- ordered Rb0.6Li0.4I (space group Imm2): r2SCAN+rVV10 total magnetic moment per atom 0.00 Bohr magnetons per atom
- ordered Mg0.8Zn0.2Se (space group R3m): HSE06+D3 calculated lowest direct bandgap 3.16 eV, crystallographic density D_x 3.76 g/cm3, ΔE vs. competing phases 82 meV/atom
- beta-BaCu2S2: DFT (r2SCAN) total magnetic moment per atom 0.00 Bohr magnetons per atom
- 2H-copper(I) ferrite: DFT (r2SCAN) total magnetic moment per atom 0.00 Bohr magnetons per atom; vs measured: CuFeO2 (delafossite, rhombohedral, R-3m): saturation moment per atom 1.25 μB (powder, in a saturating field, 8 K, pulsed-field magnetization)
- N3Ti2Zr(103) slab (space group Immm): DFT (r2SCAN) work function 2.44 eV
- CeZnSn (space group P63/mmc): DFT (r2SCAN) shear modulus 46 GPa, Young's modulus (Y) 110 GPa
- Bi3O7Sb(110) slab (space group P-1): DFT (r2SCAN) ionization energy 4.97 eV
- NOTi3 (space group C2/m), double counting: following, bands: pbesol, kelvin: 600: PBEsol+DMFT at 600 K relative DMFT spectral weight of the magnetic ions at the poorer gap edge (taken as 0 for no gap or a gap set by a wide band) 0.00 %
- SrSiN2 (space group P21/c): DFT (r2SCAN) crystallographic density D_x 4.33 g/cm3, ΔE vs. competing phases -90 meV/atom, energy of cohesion 5.40 eV atom⁻¹
- ordered ZnSiAs0.5P1.5(001) slab (space group C2): DFT (r2SCAN) surface energy σ 1.01 J/m^2
- Be2MgP2(10-11) slab (space group P-3m1): DFT (r2SCAN) surface energy σ 0.60 J/m^2
- CHf2N4 (space group P-3m1): hybrid DFT (HSE06) calculated lowest direct bandgap 3.90 eV
- wurtzite mercury(II) sulfide (space group P63mc): r2SCAN+rVV10 formation energy from the elements -0.20 eV atom⁻¹; vs measured: HgS (phase not stated): formation enthalpy -58.2 kJ/mol (298 K)
- Mn4Sm3Sn4 (space group Immm): DFT (r2SCAN) crystallographic density D_x 7.46 g/cm3, ΔE vs. competing phases -26 meV/atom, total density of states (TDOS) at E_F 0.54 per eV per atom
- Al3Pd2Ti (space group P4/mmm): PBEsol+DMFT at 600 K with a fixed double counting relative DMFT spectral weight of the magnetic ions at the poorer gap edge (taken as 0 for no gap or a gap set by a wide band) 0.00 %
- perovskite gadolinium orthogallate: DFT (r2SCAN) crystallographic density D_x 8.14 g/cm3, ΔE vs. competing phases 24 meV/atom, energy of cohesion 6.02 eV atom⁻¹
- S4Te2Zr3 (space group P3m1): hybrid DFT (HSE06) calculated band gap 0.00 eV
- BrLi6O5P (space group F-43m): DFT (r2SCAN) B_0 64 GPa
- AgSbS (space group Pnma), (201) surface: r2SCAN+rVV10 surface energy σ 0.44 J/m^2
- cubic antiperovskite Ca3NSb: r2SCAN+rVV10 crystallographic density D_x 3.78 g/cm3, ΔE vs. competing phases -136 meV/atom, energy of cohesion 4.18 eV atom⁻¹
- cubic germanium(II) telluride(311) slab: r2SCAN+rVV10 surface energy σ 0.41 J/m^2
- Ge2MoTi2 (space group P4/mbm): PBEsol+DMFT at 600 K with a fixed double counting, paramagnetic band gap of the paramagnetic state from DMFT 0.0 eV, DMFT mass enhancement 1/Z 1.15, DMFT electronic specific heat coefficient per formula unit 4.7 mJ/(mol K²), DMFT instantaneous local magnetic moment 1.76 μB, local magnetic moment at long times in dynamical mean-field theory 0.09 μB
- AsPSnZn (space group Cc): r2SCAN+rVV10 V/N 23.6 Å³ per atom
- BaO6SiTe (space group P312): AFQMC on cohesion (against r2SCAN+rVV10) AFQMC correction to the cohesive energy -0.16 eV atom⁻¹